With r2SCAN+U, we obtain for AgFeO3 (space group Cmcm) a volume of 12.0 Å³/atom.
With r2SCANh, we obtain for Ba23CuW7ReO48 (space group F-43m, #216) a volume of 17.0 Å³/atom.
Calculations on Mg11Zn4ScS16 (space group I4/mmm, #139) with DFT (PBEsol) yield a volume of 17.2 Å³/atom.
With r2SCAN meta-GGA, we obtain for CaSO3 (space group P-3) a volume of 13.7 Å³/atom.
With r2SCAN+D4, we obtain for VO(AsO4)·2H2O (space group Pc) a volume of 11.4 Å³/atom.
With r2SCAN meta-GGA, we obtain for LuPaO4 (space group P4/mmm, #123) a volume of 12.5 Å³/atom.
Calculations on KBaSr8Cu9P9 (space group R3m) with r2SCAN+rVV10 yield a volume of 22.1 Å³/atom.
With r2SCAN meta-GGA, we obtain for CdTi4(AsO4)6 (space group R-3) a volume of 13.8 Å³/atom.
Calculations on Dy2O3 (space group P-3m1) with r2SCAN meta-GGA yield a volume of 13.4 Å³/atom. Experiment gives Dy2O3 (Ia-3) a volume of 15.01 Å³/atom (diffraction).
Calculations on Sn(SeO3)2 (space group Pa-3, #205) with r2SCAN+rVV10 yield a volume of 15.1 Å³/atom.
Calculations on CsK5Mg6F18 (space group P4/mmm) with r2SCAN+rVV10 yield a volume of 12.8 Å³/atom.
Calculations on PtGa5Al3O14 (space group P1) with r2SCAN meta-GGA yield a volume of 9.5 Å³/atom.